Calculated properties

CrHg₂O₄ [C2/c] by r2SCAN+rVV10 → density ρ 7.638 g/cm³, mean nearest-neighbor separation 1.811 Å, length of lattice vector a 7.273 Å, cell length b 13.43 Å, c-axis length 5.269 Å, lattice angle β of the conventional cell 119.1 deg
GaAs (gallium(III) arsenide) by MACE-MPA-0+D3(BJ) (machine-learned potential) → bulk modulus B_0 74 GPa [lab value: bulk modulus = 75 GPa (cubic)]
VInAs₂I₂ [Cm] by LDA (remark: doubtful) → N(E) within ~0.2 eV of E_F 0.455 states/eV per atom, spin polarization ratio near the Fermi energy 36.33 %
TaTiS₂Te₂, nanosheet, -1% biaxial strain in its plane by PBEsol → N(E) within ~0.2 eV of E_F 0.593 states/eV per atom, strain energy per atom 2.012 meV atom⁻¹, average in-plane stress σ_2D (+ tensile, − compressive) -0.870 N/m
silicon-XII by MACE-MPA-0 (machine-learned potential) (remark: doubtful: this method may have relaxed the cell to another structure than the given one) → V/N 18 Å³/atom [lab value: Si (Fd-3m): volume = 20.02 Å³/atom (300 K, diffraction)]
ZrNbCl6 [Fm-3m] by SCAN → N(E) within ~0.2 eV of E_F 0.654 states/eV per atom
AgBiCr2O8 [I-4] by PBEsol → length of lattice vector a 5.044 Å, c-axis length 11.54 Å, density ρ 6.212 g/cm³, mean nearest-neighbor separation 1.792 Å, shortest bond length from Ag to its first coordination sphere 2.458 Å, largest Ag–ligand distance in the first coordination shell 2.466 Å [lab value: a = 5.106, c = 11.909 Å (diffraction)]
Ag2Pb3 [P-3m1] by r2SCAN → theoretical electronic band gap 0.0 eV
PbSiP₂ [P3m1], at 4 GPa by CHGNet 0.3.0+D3(BJ) (machine-learned potential) (remark: doubtful: it relaxed to a cell whose proportions differ from the given one's by over 8%) → softest optical mode frequency at q = 0 (negative if unstable) 36.02 1/cm
Pd (palladium), at 20 GPa by PBE → N(E) within ~0.2 eV of E_F 2.021 states/eV per atom, mean Fermi velocity ⟨v_F⟩ 3.090 10⁵ m/s, direction-averaged ω_p 7.745 eV, (ρλ)_avg over directions 4.005 10⁻¹⁶ Ω m² [lab value: Pd (Fm-3m) at ambient pressure: plasma energy = 6.5 eV (crystalline, Drude range up to 0.16 eV, damping 0.16 eV, optical)]
InAl2As3 [Imm2], on the lattice of InAl2P3 by HSE06@PBE → theoretical smallest valence-to-conduction band gap at the same k-point 1.996 eV
PbCdPSb [R3m] by PBE → N(E) within ~0.2 eV of E_F 0.386 states/eV per atom, mean Fermi velocity ⟨v_F⟩ 4.388 10⁵ m/s
cubic perovskite calcium titanium oxide, at 1.5 GPa by HSEsol → theoretical smallest valence-to-conduction band gap at the same k-point 3.762 eV [lab value: CaTiO3 (orthorhombic perovskite, Pnma) at ambient pressure: smallest direct gap = 3.5 eV (Gamma-Gamma, approximate)]
SnHfZn₂O₆ [R3] by r2SCAN (remark: doubtful: it includes the strain energy of another functional's geometry) → formation energy per atom -2.4 eV/atom
ordered Ta₀.₅Nb₀.₅P [Imm2], +1.5% uniaxial strain along [010] by r2SCAN → V/N 16 Å³/atom
GeS₂ (germanium(IV) sulfide), nanosheet, +1.6% biaxial strain in its plane by PBE → strain energy per atom 3.731 meV atom⁻¹, average in-plane stress σ_2D (+ tensile, − compressive) 1.074 N/m
Nb₂TaCN₂ [P-6m2] by PET-OMAD-S (machine-learned potential) → bulk modulus B_0 290 GPa
AuLi2F3 [I4/mmm] by PBE → V/N 14 Å³/atom
ordered Ta₀.₅Nb₀.₅C [Ama2] by rev-vdW-DF2 → N(E) within ~0.4 eV of E_F 0.751 states/eV per atom
Li2O [Fm-3m], +2% biaxial strain in the (111) plane by PBE → strain energy per atom 3.344 meV atom⁻¹, avg. in-plane stress (+ = tension) 3.047 GPa
MnCs₂S₂ [Ibam], -1.5% uniaxial strain along [001] by PBEsol → largest Cs–ligand distance in the first coordination shell 3.945 Å, average lateral strain 0.419 %
ordered HfVW₀.₅Mo₀.₅ [C2/m] by PBEsol → N(E) within ~0.2 eV of E_F 1.159 states/eV per atom
ordered In₀.₆Ga₀.₂Al₀.₂P [Cm] by SevenNet-l3i5 (machine-learned potential) (remark: without LO-TO splitting) → highest optical phonon frequency at Γ 404 1/cm
In4P3As [Amm2], -2% uniaxial strain along [001] by PBEsol → length of lattice vector a 4.226 Å, cell length b 8.451 Å, c-axis length 11.62 Å, density ρ 5.020 g/cm³, mean nearest-neighbor separation 2.552 Å, shortest bond length from As to its first coordination sphere 2.598 Å
Ni₂Ge (dinickel germanide) [P6₃/mmc], on the lattice of Ni2In by PBE → total magnetic moment per atom 0.0 Bohr magnetons per atom
GeSc₂Te₄, nanosheet by SCAN → conduction band minimum below the vacuum level 4.5 eV
SrCa₂P₂O₈ [R-3m], +3.6% uniaxial strain along [0001] by r2SCAN+rVV10 → theoretical smallest valence-to-conduction band gap at the same k-point 6.052 eV
NbMoS3Se, sheet, +0.75% uniaxial strain along a shortest lattice vector by r2SCAN+rVV10 (remark: doubtful) → WF 6.1 eV
Al7P3As2Sb2 [R3m], -1.5% biaxial strain in the (0001) plane by r2SCAN → length of lattice vector a 3.988 Å, c-axis length 70.23 Å, density ρ 3.477 g/cm³, mean nearest-neighbor separation 2.425 Å, shortest bond length from P to its first coordination sphere 2.365 Å, largest P–ligand distance in the first coordination shell 2.417 Å
ordered MnS₀.₅Te₀.₅ [R-3m] by PBEsol → V/N 18 Å³/atom
MnTe (manganese(II) telluride) [Fm-3m], spins ferromagnetic by TPSS → N(E) within ~0.4 eV of E_F 0.657 states/eV per atom, spin polarization ratio near the Fermi energy -30.30 %, largest atomic spin magnetic moment 3.985 μ_B [lab value: MnTe (NiAs type, P63/mmc): ordered moment = 5 μB (for Mn)]
ordered In₀.₅Al₁.₅O₃ [R-3] by MACE-MPA-0 (machine-learned potential) → stiffness matrix element C44 88.67 GPa, Poisson's ratio (Voigt–Reuss–Hill average) 0.288, polycrystalline P-wave velocity 8.312 km s⁻¹, isotropic aggregate V_S 4.535 km s⁻¹, θ_D from the mean sound velocity 703.9 K